Calculations on Ca3MgAg2Tl6Al3 [F222, #22] with r2SCAN meta-GGA (remark: doubtful: the cell and its end members may not have kept one structure) yield a mixing energy relative to CaMgTl2Al and CaAgTl2Al in the I-4m2 structure of -1.396 meV per atom.

With HSE12s, we obtain for the (100) face of calcium ruthenium cobalt arsenide CaRuCoAs2 [I-4m2, #119] (7.9 Å film) a calculated band gap of 0.0 eV.

With DFT (PBEsol), we obtain for a neutral Mg-site vacancy (V_{Mg}) in Mg-Rh-Ni compound Mg4RhNi [I422, #97] (24-atom cell, from the pure elements) an E_f of 2.1 eV.

With HSE06+D3, we obtain for Bi2S2Te [Cm, #8] a lattice parameter along the a axis of 7.131 Å, a lattice parameter b of 4.116 Å, a c of 10.10 Å, a density of 7.032 g/cm^3, a nearest-neighbor distance averaged over all atoms of 2.884 Å and an average distance between S and its 3 nearest neighbours of 2.853 Å.

With HSE12+SOC, we obtain for the (110) surface of Ca2Ta2O7 [C2/m] (5.4 Å film) an IP of 8.2 eV.

Calculations on CuIn2PSe2(100) surface [I-4m2, #119] (8.2 Å film) with HSE12 yield an IP of 5.4 eV.

With DFT (PBEsol), we obtain for a neutral Mo vacancy in TaTiMo2Al12 [I4/mmm] (32-atom cell, from the pure elements) an E_f of 1.5 eV.

With DFT (PBEsol), we obtain for the Ta-Ni compound Ta8Ni [I4/mmm, #139] a K_0 of 209 GPa.

With HSE06 hybrid DFT, we obtain for a neutral Zn-site vacancy (V_{Zn}) in lanthanum zinc oxide La3ZnO [Imma, #74] (30-atom cell, from the pure elements) (remark: doubtful: it includes the strain energy of another functional's geometry) an E_f of 1.8 eV.

Calculations on the Rh-Co-Pt compound Rh6CoPt2 [C2/m, #12] with DFT (PBEsol) (remark: without LO-TO splitting) yield a top zone-centre optical mode of 240 1/cm.

With SevenNet-0 (machine-learned potential), we obtain for a neutral O-site vacancy (V_{O}) (site 3 of 4) in scandium copper gallium oxide ScCu4Ga3O8 [P2/m, #10] (32-atom cell, from the pure elements) an E_f of 5.1 eV.

With HSE06 hybrid DFT, we obtain for Hf2MoPtSi2 [Pmc21] a calculated band gap of 0.0 eV.

With r2SCAN meta-GGA, we obtain for a C dopant on a Si site (C_{Si}) (7-fold site) in iron aluminum silicide Fe3Al2Si3 [P-1, #2] (8.33% C) a calculated widest band gap in the vicinity of the Fermi level of 0.403 eV and a calculated energy separation between the highest filled and lowest empty states of 0.403 eV. In experiments on undoped Fe3Al2Si3 (P-1), the band gap is 0.18 eV (polycrystal, Arrhenius plot of resistivity).

Calculations on the titanium iron nitride Ti5FeN6 [C2/m, #12] with DFT (PBEsol) (remark: not the ground state) yield a heat of formation of -1.6 eV atom⁻¹.

Calculations on the (101) face of Zr-Mo compound Zr5Mo [P4/mmm, #123] (6.4 Å film) with PET-MAD-S 1.6 (machine-learned potential) yield a surface energy of 1.9 J m⁻².

Calculations on the palladium aluminum sulfide Pd2AlS3 [Cm, #8] with r2SCAN meta-GGA yield a spectral reflectance at 589 nm of 45.88 %, a refractive index at a wavelength of 589 nm of 2.794, an imaginary refractive index (589 nm) of 2.501, a refractive index at a wavelength of 193 nm of 2.203 and an imaginary refractive index (193 nm) of 1.219.

With DFT-LDA, we obtain for the (001) surface of Y4CoPd [C2/c] (7.6 Å film) a WF of 2.4 eV.

Calculations on ordered Ga0.6Al0.4As0.8Sb0.2(010) surface [Cm, #8] (4.1 Å film) with HSE06 hybrid DFT yield a calculated band gap of 2.3 eV.

Calculations on the Ba-Mn-Al-In compound BaMnAlIn2 [P4/mmm, #123] with DFT (PBEsol) yield an electronic DOS in a window of about ±0.4 eV centered on the Fermi energy of 0.524 states/eV per atom, a Hill shear modulus of 38.01 GPa, a Hill-averaged Young's modulus of 95.67 GPa, a ν_H of 0.258, a longitudinal wave velocity of the polycrystalline aggregate of 4.347 km/s and a polycrystalline transverse sound velocity of 2.481 km/s.

Calculations on S substituting for Te in La3Te4 [I-43d] (1 in 16) with HSE06 hybrid DFT yield an electronic DOS in a window of about ±0.4 eV centered on the Fermi energy of 0.608 states/eV per atom.

Calculations on Ba4Hg2AsP3 [Cm] with DFT (PBEsol) (remark: doubtful: the gap is so narrow that the bands may be inverted) yield a harmonic mean of the directional hole effective masses of 0.244 m_0.

With MACE-MPA-0 (machine-learned potential), we obtain for PbGeO3 [Pm-3m, #221] a cell volume per atom of 12 A^3/atom. In the lab, PbGeO3 (R-3) shows a volume of 17.08 Å³/atom (293 K, diffraction).

With DFT (PBEsol), we obtain for the Ti-Ni compound Ti2Ni [I4/mcm, #140] a heat of formation of -0.3 eV atom⁻¹. In the lab, Ti2Ni (Fd-3m) shows a formation enthalpy of -20 kcal/mol, or -0.289 eV/atom (298 K).

Calculations on a neutral Mn-on-Pd antisite (site 3 of 5) in MnPd14Ga [P4/mmm] (32-atom cell) with HSE12s yield an electronic DOS in a window of about ±0.4 eV centered on the Fermi energy of 0.454 states/eV per atom, a spin polarisation near the Fermi level of -43.71 %, a net spin magnetization integrated over the cell of 19.99 μ_B and a highest spin magnetic moment among all atomic sites of 4.578 μ_B.

Calculations on the (010) face of barium gold bismuth selenide BaAuBiSe3 [P21/m, #11] (8.5 Å film) with SCAN+rVV10 (remark: doubtful: the cells may differ in a second way, such as a distortion that only some of them made, so their differences needn't come from the stated change) yield an IP of 5.8 eV.

Calculations on the Co-Cu compound Co3Cu [P-6m2, #187] with r2SCAN meta-GGA yield an electronic DOS in a window of about ±0.4 eV centered on the Fermi energy of 0.837 states/eV per atom, a spin polarisation near the Fermi level of -66.69 % and a highest spin magnetic moment among all atomic sites of 1.849 μ_B.

With r2SCAN meta-GGA, we obtain for Si substituting for Al in Sr3Al2SnO9 [P-3m1] (16.7% Si) (remark: doubtful: the average over energy may be far from the value at the Fermi level itself, and can even change the other way) an electronic DOS in a window of about ±0.4 eV centered on the Fermi energy of 0.497 states/eV per atom.

Calculations on a Ba dopant on a K site (Ba_{K}) in perovskite KFeF3 (1 in 8) with HSE06 hybrid DFT yield a net spin magnetization integrated over the cell of 31.25 μ_B and a highest spin magnetic moment among all atomic sites of 3.666 μ_B.

With HSE06 hybrid DFT, we obtain for an Ir dopant on a Co site (Ir_{Co}) in cobalt chloride CoCl3 [C2/m, #12] (1 in 8) a calculated widest band gap in the vicinity of the Fermi level of 2.514 eV and a calculated energy separation between the highest filled and lowest empty states of 2.514 eV.

With DFT (PBEsol), we obtain for the (010) face of calcium magnesium sulfide Ca5MgS6 [C2/m, #12] (5.9 Å film) an IP of 4.0 eV.

With WC, we obtain for Y2RhSi2 [C2/m] an electronic DOS in a window of about ±0.4 eV centered on the Fermi energy of 0.641 states/eV per atom.

Calculations on K2SnSeTe [P21/m, #11] with DFT (PBEsol) yield a harmonic mean of the directional hole effective masses of 0.376 m_0.